First-principles data

When MgSnSSe in P63mc (on the lattice of CdSnSSe) is calculated with HSE, the theoretical minimum direct energy gap is 2.304 eV and the median energy of optical transitions is 5.075 eV.
We ran GGA-PBEsol on Fe7Pt in Cmmm (+2% biaxial strain in the (010) plane) and found that its near-Fermi-level density of states (DOS, window half-width ≈ 0.2 eV) is 0.992 states/eV per atom, its spin polarization around the Fermi energy is 10.98 %, its maximum local spin moment is 2.625 μ_B and its mean in-plane stress σ∥ (positive = tensile) is 6.884 GPa.
When La2Pd4Al3Si in #115 is calculated with GGA-PBEsol (remark: doubtful), the near-Fermi-level density of states (DOS, window half-width ≈ 0.2 eV) is 0.652 states/eV per atom.
In the lab, Ti2P (P-62m) shows a volume of 14.75 Å³/atom (diffraction). When Ti2P in #62 is calculated with PET-OMat-S (machine-learned potential), the cell volume per atom is 15 Å3/atom.
When TiPt2S2Se4 in #156 is calculated with HSEsol, the theoretical minimum direct energy gap is 0.473 eV.
When W5Te8 in #12 is calculated with LAK (remark: doubtful: it includes the strain energy of another functional's geometry), the formation enthalpy is 0.2 eV atom⁻¹.
When BaPbHgO2Cl2 in #8 is calculated with HSE, the conduction-band effective mass is 0.80 m_0.
We ran GGA-PBEsol on Fe2Co5Ni5 in #12 and found that its bulk elastic modulus is 229 GPa.